Computed values

DFT (PBEsol) run on Ga2Nb3V3 (R32, no. 155) (remark: doubtful: it includes the strain energy of another functional's geometry) finished: ΔE_mix vs. Pm-3n V3Ga and Pm-3n Nb3Ga = 34.48 meV per atom
DFT (PBE) run on GeSi3 (P2/m), (001) surface, 20.3 Å film, hydrogen-capped finished: calculated energy band gap = 0.58 eV
DFT (PBE) run on COZr2 (P4/mmm, no. 123), (110)-oriented surface, 4.6 Å film finished: WF = 2.55 eV
B3LYP run on InGa2AlO6 (R3) (remark: doubtful: it includes the strain energy of another functional's geometry) finished: ΔE_mix vs. R3 Ga3AlO6 and R3 In3AlO6 = 17.16 meV per atom
DFT (PBE) run on IrNiSi2 (Pmc21) finished: N(E) within ~0.2 eV of E_F = 0.339 states/eV per atom, G_Hill = 78.79 GPa, aggregate Young's modulus Y (VRH) = 207.2 GPa
DFT (PBEsol) run on CIn2Te (R3m, no. 160), (11-20)-oriented surface, 7.9 Å film finished: surface formation energy = 0.53 J m-2
DFT (PBE) run on ordered Ga1.5Al0.5O3 (Cm, no. 8), neutral missing oxygen atom (site 4 of 6), 30-atom cell, from the pure elements finished: formation energy = 4.71 eV
SevenNet-l3i5 (machine-learned potential) run on Hf2Ti2CN (Cmmm), (010) surface, 3.8 Å film finished: surface formation energy = 1.82 J m-2
PET-OMat-S (machine-learned potential) run on CoFe5MnNi (P4/mmm, no. 123) finished: G_Hill = 73.30 GPa, aggregate Young's modulus Y (VRH) = 189.2 GPa, C11 = 270.8 GPa, C12 = 59.45 GPa, C13 = 122.1 GPa, C33 = 206.6 GPa
PW91 run on O4TiV (Cmmm, no. 65), (100)-oriented surface, 6.5 Å film finished: net spin moment = 0.17 μ_B/atom
DFT (PBEsol) run on Co3Ni4Sn4 (P3m1) finished: N(E) within ~0.4 eV of E_F = 0.966 states/eV per atom, spin polarisation of the electronic states near the Fermi level = -2.46 %, largest local magnetic moment (spin contribution) = 0.406 μB
SevenNet-l3i5 (machine-learned potential) run on rutile HfO2 finished: average volume per atom = 12.7 Å3/atom [experimental value: HfO2 (P21/c): volume 11.53 Å³/atom (diffraction)]